Calculations on KRb3Ni2O4 (Amm2) (+1.2% biaxial strain in the (001) plane) with DFT (PBE) yield a maximum first-shell bond length around oxygen of 1.702 Å and a (001) out-of-plane strain of -0.516 %.
Calculations on Mg4Zn3O7 (R-3m, No. 166) (ordered R-3m structure with 43% unlike-atom pairs) with MACE-MPA-0 (machine-learned potential) yield an atomic volume of 9.9 Å³ per atom.
With DFT (PBEsol), we obtain for Mg3P2 (magnesium phosphide) (P-3m1, No. 164) an atomic volume of 19.2 Å³ per atom. As measured, Mg3P2 (Pn-3m) has a volume of 20.75 Å³/atom (diffraction).
With DFT-LDA, we obtain for baddeleyite-type titanium dioxide (external pressure of 16 GPa) a harmonic mean of the directional hole effective masses of 1.012 mₑ. Measurements on TiO2 (anatase, I41/amd) at ambient pressure find a hole mass of 0.8 m_e (298 K).
Calculations on Hf3Zr2S10 (C2/m) (-1% uniaxial strain along [010]) with PBE+D3(BJ) yield a harmonic mean of the directional hole effective masses of 0.629 mₑ, an E_strain of 0.997 meV/atom and a uniaxial normal stress (compression negative) of -1.405 GPa.
Calculations on ordered Ga0.5Al0.5P (P-4m2, No. 115) with DFT (PBEsol) yield a minimum optical phonon frequency ω_min at the Γ point (imaginary modes negative) of 116.8 1/cm.
With DFT (PBE), we obtain for TiSiO4 (titanium orthosilicate) (F-43m, No. 216) a polycrystalline shear modulus in the Voigt-Reuss-Hill approximation of 25.70 GPa, an E_Hill of 71.59 GPa, an elastic tensor component C11 of 133.7 GPa, an elastic tensor component C12 of 99.81 GPa and an elastic tensor component C44 of 33.96 GPa.
With DFT-LDA, we obtain for BaSr2Sn3O9 (P4/mmm, No. 123) (remark: doubtful: it includes the strain energy of another functional's geometry) a formation energy per atom of -2.56 eV/atom.
Calculations on Ca2MgZn3O6 (R3, No. 146) ((0001) plane strained biaxially by -1%) with DFT (PBE) yield an effective mass of electrons of 0.26 mₑ.
With DFT (PBEsol), we obtain for NaNbS2 (P63/mmc, No. 194) an atomic volume of 17.6 Å³ per atom. As measured, it has a volume of 17.81 Å³/atom (diffraction).
Calculations on ordered In1.5Al0.5O3 (Cm, No. 8) with DFT (PBE) (remark: doubtful) yield a harmonic mean of the directional hole effective masses of 3.111 mₑ.
With WC, we obtain for Cs2LiInI6 (P4/mmm, No. 123) (cell parameters taken from Cs2LiGaI6) a density of states N(E) averaged over approximately EF ± 0.2 eV of 0.239 states/eV per atom.